First-principles data

When Ti2V2SSe7 (space group P3m1, no. 156) (lattice parameters set to Ti2Mo2SSe7 values) is calculated with SOGGA, the net spin moment is 0.14 μB/atom.

As measured, unstrained Ba2FeMoO6 (double perovskite, Fm-3m) has a saturation moment per atom of 0.3 μB (polycrystal, high-field value, low temperature, SQUID magnetometry). We ran DFT (PBEsol) on cubic double perovskite barium ferromolybdate (under biaxial strain of -1.6% in the (110) plane) and found that its net spin moment is 0.40 μB/atom.

When Mg3Co4Ga (space group P4/mmm, no. 123) (lattice parameters set to Mg3Rh4Ga values) is calculated with DFT (PBEsol), the net spin moment is 0.22 μB/atom.

We ran DFT (PBEsol) on Cr3Fe2Pt (space group P3m1, no. 156) and found that its net spin moment is 0.04 μB/atom.

We ran DFT (PBEsol) on ScHf2Fe9 (space group R-3m, no. 166) ((0001) plane strained biaxially by +4.5%, remaining dimensions unchanged) and found that its net spin moment is 1.33 μB/atom.

When TaRuFe2 (space group P4/mmm, no. 123) is calculated with DFT (PBEsol), the net spin moment is 0.62 μB/atom.

We ran hybrid DFT (HSE06) on Fe3CoPtNi7 (space group Pmmm, no. 47) ((001) plane strained biaxially by +1%, remaining dimensions unchanged) and found that its net spin moment is 1.50 μB/atom.

When Co3CuAl4 (space group P3m1, no. 156) is calculated with HSE12, the net spin moment is 0.66 μB/atom.

Experiment gives unstrained PtFe (P4/mmm) a net moment of 1.7 μB/atom. We ran optB88-vdW on L10 PtFe (under biaxial strain of -0.8% in the (001) plane) (remark: not the ground state) and found that its net spin moment is 0.00 μB/atom.

We ran PBEsol+SOC on Ca2CoZnO2S2 (space group P3m1, no. 156) and found that its net spin moment is 0.37 μB/atom.

When NaFeClBr3 (space group P1, no. 1) (lattice parameters set to AgFeClBr3 values) is calculated with hybrid DFT (HSE06), the net spin moment is 0.00 μB/atom.

When Co3Cu3Sn2 (space group Amm2, no. 38) is calculated with DFT (PBEsol) (remark: doubtful), the net spin moment is 0.22 μB/atom.

We ran vdW-DF-C09 on FeCoNi2 (space group Pmm2, no. 25) (shear strain of +0.75% between the [001] and [100] directions) and found that its net spin moment is 1.36 μB/atom.

We ran TM on YCr2Si2 (space group I4/mmm, no. 139) and found that its net spin moment is 0.00 μB/atom.

We ran DFT (PBEsol) on Sn2Cr3Te8 (space group C2/m) and found that its net spin moment is 0.60 μB/atom.

We ran hybrid DFT (HSE06) on Co2InGe (space group Fm-3m, no. 225) and found that its net spin moment is 0.49 μB/atom.

We ran DFT (r2SCAN) on Li2FeGaF7 (space group Imma, no. 74) and found that its net spin moment is 0.00 μB/atom.

When Nb2CoAl4 (space group Cm, no. 8) (ferromagnetic (001) planes stacked antiferromagnetically) is calculated with r²SCAN+rVV10, the net spin moment is 0.00 μB/atom.

When CuIrBr6 (space group C2/m, no. 12) is calculated with r²SCAN+D3(BJ), the net spin moment is 0.00 μB/atom.

We ran DFT (LDA) on Rh3Ni (space group P63/mmc, no. 194) and found that its net spin moment is 0.50 μB/atom.

When SnReSe4 (space group C2/m, no. 12) is calculated with DFT (PBEsol), the net spin moment is 0.21 μB/atom.

When Co2AuSn (space group P4/mmm, no. 123) is calculated with DFT (LDA), the net spin moment is 0.28 μB/atom.

When Fe2Sb3 (space group R-3c, no. 167) is calculated with hybrid DFT (HSE06), the net spin moment is 1.05 μB/atom.

When AgCoNi2 (space group Imm2) is calculated with DFT (PBEsol), the net spin moment is 0.71 μB/atom.

When HfMnRhCo (space group F-43m, no. 216) is calculated with DFT (r2SCAN), the net spin moment is 1.27 μB/atom.

We ran DFT (r2SCAN) on Cr2Ni3Ir3 (space group Fmmm, no. 69) and found that its net spin moment is 0.35 μB/atom.

When unstrained MnSi (P213) is measured, the saturation moment per atom is 0.2 μB (magnetization measurement). We ran DFT (PBEsol) on B20 manganese silicide (+1.5% axial strain in the [001] direction) and found that its net spin moment is 0.46 μB/atom.

When Co3Cu2Pd2Ni (space group P-4m2) is calculated with DFT (PBEsol), the net spin moment is 0.78 μB/atom.

We ran r²SCAN+SOC on B2 TiAu (space group Pm-3m, no. 221) (under 5 GPa) and found that its net spin moment is 0.54 μB/atom.

When U2OsC2 (space group I4/mmm, no. 139) (under biaxial strain of +2.4% in the (001) plane) is calculated with DFT (PBEsol) (remark: doubtful), the net spin moment is 0.05 μB/atom.

When Al4MnPd5 (space group P4/mmm, no. 123) is calculated with MS-B86bl (remark: not the ground state), the net spin moment is 0.45 μB/atom.

When LaNd2SnO (space group P4/mmm, no. 123) (under biaxial strain of +2% in the (001) plane) is calculated with hybrid DFT (HSE06) (remark: doubtful: the run may have ended in a false, metastable or unconverged electronic or spin state), the net spin moment is 1.59 μB/atom.